Calculated properties

When In3GaO6 (Ia-3) is calculated with r2SCAN, the ratio of bulk to shear moduli (K/G) is 2.46, the longitudinal sound velocity is 6.28 km/s, the shear wave velocity is 3.22 km/s, the mean sound velocity vm is 3.61 km/s, the Debye temperature is 466 K and the minimum phonon thermal conductivity is 1.3 W/mK. When CaCoSn (P4/nmm) is calculated with r²SCAN+rVV10 (remark: metallic, and in good metals electrons carry most of the heat), the ratio of bulk to shear moduli (K/G) is 1.66, the longitudinal sound velocity is 4.33 km/s, the shear wave velocity is 2.50 km/s, the mean sound velocity vm is 2.78 km/s, the Debye temperature is 292 K and the minimum phonon thermal conductivity is 0.65 W/mK. When Ca3FeScSi3O12 (Ia-3) is calculated with r²SCAN+U, the ratio of bulk to shear moduli (K/G) is 1.77, the longitudinal sound velocity is 8.44 km/s, the shear wave velocity is 4.79 km/s, the mean sound velocity vm is 5.32 km/s, the Debye temperature is 708 K and the minimum phonon thermal conductivity is 2.0 W/mK. We ran r2SCAN on Zr4In (Imma) (remark: metallic, and in good metals electrons carry most of the heat) and found that its ratio of bulk to shear moduli (K/G) is 2.81, its longitudinal sound velocity is 4.46 km/s, its shear wave velocity is 2.19 km/s, its mean sound velocity vm is 2.46 km/s, its Debye temperature is 260 K and its minimum phonon thermal conductivity is 0.62 W/mK. When NaOH·4H2O (P212121) is calculated with r²SCAN+rVV10, the ratio of bulk to shear moduli (K/G) is 2.35, the longitudinal sound velocity is 4.18 km/s, the shear wave velocity is 2.18 km/s, the mean sound velocity vm is 2.44 km/s, the Debye temperature is 363 K and the minimum phonon thermal conductivity is 1.2 W/mK. Experiment gives IrTe2 (C2/m) a Debye temperature of 240 K (polycrystal, calorimetric, low-temperature specific heat). We ran r2SCAN on IrTe2 (Pa-3) (remark: metallic, and in good metals electrons carry most of the heat) and found that its ratio of bulk to shear moduli (K/G) is 1.97, its longitudinal sound velocity is 4.33 km/s, its shear wave velocity is 2.38 km/s, its mean sound velocity vm is 2.65 km/s, its Debye temperature is 278 K and its minimum phonon thermal conductivity is 0.63 W/mK. When FeNi4Pt4 (I4/mmm) is calculated with r2SCAN (remark: metallic, and in good metals electrons carry most of the heat), the ratio of bulk to shear moduli (K/G) is 2.28, the longitudinal sound velocity is 4.93 km/s, the shear wave velocity is 2.60 km/s, the mean sound velocity vm is 2.90 km/s, the Debye temperature is 368 K and the minimum phonon thermal conductivity is 1.0 W/mK. When Ni5SiAs (P4/mmm) is calculated with r2SCAN (remark: metallic, and in good metals electrons carry most of the heat), the ratio of bulk to shear moduli (K/G) is 2.76, the longitudinal sound velocity is 6.06 km/s, the shear wave velocity is 3.00 km/s, the mean sound velocity vm is 3.36 km/s, the Debye temperature is 443 K and the minimum phonon thermal conductivity is 1.3 W/mK. When La2NF2 (P-3m1) is calculated with r²SCAN+rVV10 (remark: metallic, and in good metals electrons carry most of the heat), the ratio of bulk to shear moduli (K/G) is 2.30, the longitudinal sound velocity is 5.21 km/s, the shear wave velocity is 2.73 km/s, the mean sound velocity vm is 3.05 km/s, the Debye temperature is 354 K and the minimum phonon thermal conductivity is 0.90 W/mK. We ran r²SCAN+U+rVV10 on Cs3FeBr5 (I4/mcm) and found that its ratio of bulk to shear moduli (K/G) is 1.73, its longitudinal sound velocity is 2.46 km/s, its shear wave velocity is 1.41 km/s, its mean sound velocity vm is 1.56 km/s, its Debye temperature is 138 K and its minimum phonon thermal conductivity is 0.26 W/mK. When Mg6CdZnO8 (P4/mmm) is calculated with r2SCAN, the ratio of bulk to shear moduli (K/G) is 1.59, the longitudinal sound velocity is 8.06 km/s, the shear wave velocity is 4.72 km/s, the mean sound velocity vm is 5.23 km/s, the Debye temperature is 723 K and the minimum phonon thermal conductivity is 2.1 W/mK. When Ho5Re2O12 (C2/m) is calculated with r2SCAN, the ratio of bulk to shear moduli (K/G) is 2.22, the longitudinal sound velocity is 5.62 km/s, the shear wave velocity is 2.98 km/s, the mean sound velocity vm is 3.33 km/s, the Debye temperature is 424 K and the minimum phonon thermal conductivity is 1.2 W/mK. We ran r2SCAN on LaFeIn5 (P4/mmm) (remark: metallic, and in good metals electrons carry most of the heat) and found that its ratio of bulk to shear moduli (K/G) is 1.65, its longitudinal sound velocity is 3.80 km/s, its shear wave velocity is 2.20 km/s, its mean sound velocity vm is 2.44 km/s, its Debye temperature is 251 K and its minimum phonon thermal conductivity is 0.54 W/mK. We ran r2SCAN on TaNb4Ga3 (I4/mcm) (remark: metallic, and in good metals electrons carry most of the heat) and found that its ratio of bulk to shear moduli (K/G) is 2.00, its longitudinal sound velocity is 5.63 km/s, its shear wave velocity is 3.09 km/s, its mean sound velocity vm is 3.44 km/s, its Debye temperature is 400 K and its minimum phonon thermal conductivity is 1.0 W/mK. We ran r2SCAN on La3Rh3Ga (Cmcm) (remark: metallic, and in good metals electrons carry most of the heat) and found that its ratio of bulk to shear moduli (K/G) is 9.17, its longitudinal sound velocity is 3.48 km/s, its shear wave velocity is 1.07 km/s, its mean sound velocity vm is 1.22 km/s, its Debye temperature is 129 K and its minimum phonon thermal conductivity is 0.39 W/mK. We ran r²SCAN+U on BaSrYWO6 (P-1) and found that its ratio of bulk to shear moduli (K/G) is 2.22, its longitudinal sound velocity is 5.84 km/s, its shear wave velocity is 3.10 km/s, its mean sound velocity vm is 3.46 km/s, its Debye temperature is 423 K and its minimum phonon thermal conductivity is 1.1 W/mK. We ran r2SCAN on SrCuAs2 (Cmcm) (remark: metallic, and in good metals electrons carry most of the heat) and found that its ratio of bulk to shear moduli (K/G) is 2.33, its longitudinal sound velocity is 4.30 km/s, its shear wave velocity is 2.25 km/s, its mean sound velocity vm is 2.51 km/s, its Debye temperature is 270 K and its minimum phonon thermal conductivity is 0.64 W/mK. We ran r²SCAN+U on AlCr2VO6 (R3) and found that its ratio of bulk to shear moduli (K/G) is 1.92, its longitudinal sound velocity is 9.08 km/s, its shear wave velocity is 5.03 km/s, its mean sound velocity vm is 5.61 km/s, its Debye temperature is 787 K and its minimum phonon thermal conductivity is 2.4 W/mK. We ran r2SCAN on La3Zn8Ga3 (C2/m) (remark: metallic, and in good metals electrons carry most of the heat) and found that its ratio of bulk to shear moduli (K/G) is 1.81, its longitudinal sound velocity is 4.23 km/s, its shear wave velocity is 2.39 km/s, its mean sound velocity vm is 2.66 km/s, its Debye temperature is 293 K and its minimum phonon thermal conductivity is 0.69 W/mK. When Sc4GePTe2 (P2/m) is calculated with r2SCAN (remark: metallic, and in good metals electrons carry most of the heat), the ratio of bulk to shear moduli (K/G) is 1.51, the longitudinal sound velocity is 5.46 km/s, the shear wave velocity is 3.24 km/s, the mean sound velocity vm is 3.59 km/s, the Debye temperature is 378 K and the minimum phonon thermal conductivity is 0.83 W/mK. When Ca5LaGa6 (Cmmm) is calculated with r2SCAN (remark: metallic, and in good metals electrons carry most of the heat), the ratio of bulk to shear moduli (K/G) is 1.53, the longitudinal sound velocity is 4.43 km/s, the shear wave velocity is 2.61 km/s, the mean sound velocity vm is 2.90 km/s, the Debye temperature is 296 K and the minimum phonon thermal conductivity is 0.63 W/mK. We ran r2SCAN on Ag4PdF5 (I4/m) (remark: metallic, and in good metals electrons carry most of the heat) and found that its ratio of bulk to shear moduli (K/G) is 3.93, its longitudinal sound velocity is 3.50 km/s, its shear wave velocity is 1.53 km/s, its mean sound velocity vm is 1.72 km/s, its Debye temperature is 210 K and its minimum phonon thermal conductivity is 0.61 W/mK. We ran r2SCAN on Sc3PdGa2 (P4/mmm) (remark: metallic, and in good metals electrons carry most of the heat) and found that its ratio of bulk to shear moduli (K/G) is 2.22, its longitudinal sound velocity is 5.15 km/s, its shear wave velocity is 2.73 km/s, its mean sound velocity vm is 3.05 km/s, its Debye temperature is 344 K and its minimum phonon thermal conductivity is 0.85 W/mK. When HgGa4Sb4Se (R3m) is calculated with r²SCAN+rVV10, the ratio of bulk to shear moduli (K/G) is 1.82, the longitudinal sound velocity is 3.95 km/s, the shear wave velocity is 2.23 km/s, the mean sound velocity vm is 2.48 km/s, the Debye temperature is 241 K and the minimum phonon thermal conductivity is 0.50 W/mK.